Benchmark for ErAs (Fm-3m)

### Formation energy
| source | value | notes |
|---|---|---|
| SevenNet-0 (machine-learned potential) | -1.512 eV/atom | calculated |
| DFT-PBE | -1.3 eV/atom | calculated |
| DFT (r2SCAN) | -1.799 eV/atom | calculated |
| lab | -75.6 kcal/mol, or -1.64 eV/atom | formation enthalpy, NaCl structure |

### Lattice constant a
| source | value | notes |
|---|---|---|
| DFT-PBE | 5.83 Å | calculated |
| DFT-PBEsol | 5.719 Å | calculated |
| lab | 5.743 Å | NaCl type |

### Volume
| source | value | notes |
|---|---|---|
| DFT-PBEsol | 23.38 Å³/atom | calculated |
| MS2 | 23.46 Å³/atom | calculated |
| DFT-PBE | 24.78 Å³/atom | calculated |
| DFT (r2SCAN) | 23.72 Å³/atom | calculated |
| SevenNet-0 (machine-learned potential) | 24.05 Å³/atom | calculated |
| MACE-MPA-0 (machine-learned potential) | 24.05 Å³/atom | calculated |
| lab | 23.54 Å³/atom | diffraction |